First-principles data

- delafossite PdCoO₂, -3% uniaxial strain along [1-100]: DFT-PBE volume 10 Å³ per atom
- HoRh₃Ni₃Si₄ (P6̄m2, No. 187): DFT-PBE volume 14 Å³ per atom
- B1 lithium chloride: DFT-PBE volume 17 Å³ per atom; vs expt.: volume 17.00 Å³/atom (diffraction)
- LiCa₃MgB₃N₆ (R3̄m, No. 166), +1.2% biaxial strain in the (0001) plane: DFT-PBEsol volume 12 Å³ per atom
- BaSrTi2O6 (Pm): MACE-MPA-0 (machine-learned potential) volume 13 Å³ per atom
- RbW2O6 (Fm-3m), +3% biaxial strain in the (001) plane: vdW-DF-cx volume 14 Å³ per atom
- Cd₂SSe (P4̄m2, No. 115): MS2 volume 27 Å³ per atom
- ZnAl2O4 spinel (Fd-3m), -0.8% uniaxial strain along [001]: rigid-ion Morse (force field) volume 9 Å³ per atom; vs expt.: unstrained ZnAl2O4 (Fd-3m): volume 9.46 Å³/atom (diffraction)
- NdTiO₂S (P4/mmm, No. 123): DFT-PBE volume 15 Å³ per atom
- Ta5N6 (P63/mcm): DFT-PBE volume 11 Å³ per atom; vs expt.: volume 10.92 Å³/atom (diffraction)
- CuPt-type InGaP₂, -2.4% biaxial strain in the (10-10) plane: GFN1-xTB (tight binding) volume 23 Å³ per atom
- KCl (potassium chloride): DFT-PBE volume 32 Å³ per atom; vs expt.: volume 31.08 Å³/atom (298 K, diffraction)